When trigonal Cs$_{2}$YScTe$_{4}$ (P$\bar{3}$m1) is calculated with DD-PBE0, the theoretical E$_{g}$ (direct) is 2.329 eV.
When tetragonal BaMgSbH (P4/nmm) is calculated with PBEsol, the V/N is 24.4 A^3/atom.
When orthorhombic CuAg (Pmma) (at the lattice parameters of AgAu) is calculated with r²SCAN, the average nearest-neighbor distance is 2.805 Å and the average nearest-neighbor distance at the 12-coordinate Cu site is 2.901 Å.
We ran v2-sregTM on hexagonal Hf$_{4}$C$_{2}$AsSe (P$\bar{6}$m2) (-2.25% (0001) biaxial strain) and found that its density of states N(E) averaged over approximately E$_{F}$ ± 0.2 eV is 0.285 states/eV per atom.
We ran HSE06+D3 on triclinic C$_{17}$H$_{22}$B$_{10}$ (P$\bar{1}$) (at p = 0.5 GPa) and found that its theoretical E$_{g}$ (direct) is 2.831 eV.
We ran PBEsol on rhombohedral Ta$_{6}$Pd$_{7}$ (R$\bar{3}$m) and found that its V/N is 16.0 A^3/atom.
When tetragonal LaPd$_{2}$SbAs (P4/nmm) is calculated with AM05, the theoretical electronic band gap is 0.00 eV.
We ran PET-OMat-S (machine-learned potential) on monoclinic LaYRh$_{2}$In$_{4}$ (C2/m) (at p = 3 GPa) and found that its V/N is 22.1 A^3/atom.
When orthorhombic LuMoN$_{3}$ (Ama2) is calculated with DD-r²SCANH, the theoretical electronic band gap is 1.95 eV.
When Li7TaO6 (R3) is calculated with HSE06, the theoretical E$_{g}$ (direct) is 6.363 eV and the median photon energy hν for optical transitions is 11.31 eV.
We ran r²SCAN on triclinic Hf$_{4}$CN$_{2}$ (P1) (P1 atomic arrangement with 25% mixed pairs) and found that its V/N is 13.5 A^3/atom.
As measured, unstrained CuNbO3 (C2/m) has a volume of 13.54 Å³/atom (diffraction). We ran SevenNet-0 (machine-learned potential) on CuNbO3 (C2/m) (+1.5% uniaxial strain along [100]) and found that its V/N is 14.7 A^3/atom.
When BaLi4Sb2 (R-3m) is calculated with AM05 (remark: doubtful: it includes the strain energy of another functional's geometry), the formation enthalpy is -0.76 eV per atom.
When tetragonal HfFePd$_{6}$ (P4/mmm) ((001)-plane biaxial strain: -2.4%, cell clamped out of plane) is calculated with LDA, the strain energy per atom is 26.58 meV per atom and the direction-averaged in-plane stress σ$_{ip}$ (positive for tension) is -13.17 GPa.
When orthorhombic Ba$_{3}$Ti$_{2}$O$_{7}$ (Imm2) (-3% (010) biaxial strain) is calculated with HSE06, the theoretical E$_{g}$ (direct) is 3.490 eV.
When Te (hexagonal, P3121) at ambient pressure is measured, the bulk modulus is 23.02 GPa. We ran r²SCAN on Te (Pm-3m) (at 1.5 GPa) and found that its compression modulus is 62 GPa.
When KPN2 (Fd-3m, #227) is calculated with HSE06 (remark: doubtful: two programs disagree under PBEsol), the formation enthalpy is -0.62 eV per atom.
As measured, CdS (wurtzite, P63mc) has a static permittivity of 9.12 (one of two values listed). We ran PBEsol on CdS (P63mc) (remark: doubtful) and found that its low-frequency dielectric constant is 9.7.
We ran r²SCAN+rVV10 on PbCd4S3Se2 (Imm2) and found that its CBM effective mass is 0.22 m0.
When unstrained AgGaO2 (R-3m) is measured, the optical gap is 2.38 eV (optical onset). We ran HSE06 on α-silver gallium oxide (R$\bar{3}$m) ((0001)-plane biaxial strain: +2.25%, cell clamped out of plane) and found that its theoretical electronic band gap is 1.94 eV.
When cubic TiGe (P2$_{1}$3) is calculated with r²SCAN, the density of states N(E) averaged over approximately E$_{F}$ ± 0.2 eV is 0.896 states/eV per atom.
When tetragonal Ta$_{4}$Os$_{2}$NiPdSn$_{4}$ (I$\bar{4}$) is calculated with r²SCAN, the theoretical electronic band gap is 0.63 eV.
When tetragonal HfFe$_{6}$Ir (P4/mmm) is calculated with SevenNet-0 (machine-learned potential) (remark: doubtful: it relaxed to a cell whose proportions differ from the given one's by over 8%), the formation enthalpy is -0.11 eV per atom.
We ran PET-OMAD-S (machine-learned potential) on hexagonal WReS$_{4}$ (P$\bar{6}$m2) (remark: doubtful: it includes the strain energy of another functional's geometry) and found that its formation enthalpy is -0.62 eV per atom.